Simulation summary

We ran DFT (PBE) on tetragonal hafnium manganese antimonide Hf5MnSb2 in I4/mcm, No. 140 and found that its length of lattice vector a is 10.94 Å and its c lattice constant is 5.566 Å.
When orthorhombic Co4Pd intermetallic in Immm, No. 71 is calculated with DFT (PBE), the length of lattice vector a is 2.586 Å, the lattice constant b is 3.533 Å, the c lattice constant is 13.02 Å, the mass density is 9.549 g/cm³ and the ⟨dNN⟩ is 2.441 Å.
When tetragonal NbLuO2Se2 in P-4m2, No. 115 is calculated with DFT-LDA, the length of lattice vector a is 3.515 Å, the c lattice constant is 8.920 Å, the mass density is 6.897 g/cm³, the ⟨dNN⟩ is 2.243 Å, the shortest Se–neighbor distance in the first coordination shell is 2.423 Å and the distance from selenium to the furthest atom in its first coordination sphere is 2.423 Å.
When orthorhombic platinum palladium silicide PtPdSi2 in Pmn21, No. 31 is calculated with DFT (PBEsol), the length of lattice vector a is 3.539 Å, the lattice constant b is 5.553 Å, the c lattice constant is 5.993 Å, the mass density is 10.09 g/cm³, the ⟨dNN⟩ is 2.425 Å and the shortest Pd–neighbor distance in the first coordination shell is 2.416 Å.
When monoclinic ordered In0.75Al0.25N in Pm, No. 6 is calculated with DFT (PBEsol), the length of lattice vector a is 5.547 Å, the lattice constant b is 3.413 Å, the c lattice constant is 5.953 Å, the mass density is 6.299 g/cm³, the ⟨dNN⟩ is 2.020 Å and the interaxial angle β in the conventional cell is 90.24 degrees.
When wurtzite indium phosphide in P63mc, No. 186 is calculated with DFT (PBE), the length of lattice vector a is 4.207 Å, the c lattice constant is 6.902 Å, the mass density is 4.578 g/cm³, the ⟨dNN⟩ is 2.578 Å and the shortest In–X distance (X any atom) is 2.578 Å. As measured, InP (P63mc) has a = 4.142, c = 6.801 Å (nanostructure, X-ray diffraction). As measured, InP (cubic, F-43m) has a density of 4.79 g/cm³.
When tetragonal TiSr2N2Br2 in I4/mmm, No. 139 (P = 15 GPa) is calculated with DFT (PBEsol), the length of lattice vector a is 3.975 Å, the c lattice constant is 14.43 Å, the mass density is 5.985 g/cm³, the ⟨dNN⟩ is 2.327 Å, the shortest Sr–neighbor distance in the first coordination shell is 2.522 Å and the distance from strontium to the furthest atom in its first coordination sphere is 2.522 Å.
When tetragonal ordered Ba0.5Sr0.5Hf0.5Ti0.5O3 in P42/mmc, No. 131 is calculated with DFT (PBEsol), the length of lattice vector a is 5.689 Å, the c lattice constant is 8.111 Å, the mass density is 6.924 g/cm³ and the ⟨dNN⟩ is 2.154 Å.
We ran PBE+D3(BJ) on tetragonal Ge2CO2 in I-4m2, No. 119 and found that its length of lattice vector a is 3.131 Å, its c lattice constant is 12.41 Å, its mass density is 5.168 g/cm³, its ⟨dNN⟩ is 1.846 Å, its shortest O–neighbor distance in the first coordination shell is 1.823 Å and its distance from oxygen to the furthest atom in its first coordination sphere is 1.823 Å.
We ran DFT (PBEsol) on monoclinic ordered Hf0.75Zr0.25N in C2/m, No. 12 (+2% [001] uniaxial strain) and found that its length of lattice vector a is 10.52 Å, its lattice constant b is 3.172 Å, its c lattice constant is 5.631 Å, its mass density is 12.28 g/cm³, its ⟨dNN⟩ is 2.243 Å and its shortest Hf–neighbor distance in the first coordination shell is 2.227 Å.
We ran DFT (PBE) on orthorhombic titanium tantalum molybdenum silicide Ti2TaMoSi4 in Pmm2, No. 25 (+0.75% (001) biaxial strain) and found that its length of lattice vector a is 3.054 Å, its lattice constant b is 8.195 Å, its c lattice constant is 4.872 Å, its mass density is 6.604 g/cm³, its ⟨dNN⟩ is 2.634 Å and its shortest Ta–neighbor distance in the first coordination shell is 2.684 Å.
When TiMoS4 in P-6m2 (at 2 GPa) is calculated with PBE+D3(BJ), the length of lattice vector a is 3.198 Å, the c lattice constant is 11.57 Å, the mass density is 4.406 g/cm³, the ⟨dNN⟩ is 2.401 Å, the shortest Ti–neighbor distance in the first coordination shell is 2.395 Å and the distance from titanium to the furthest atom in its first coordination sphere is 2.395 Å.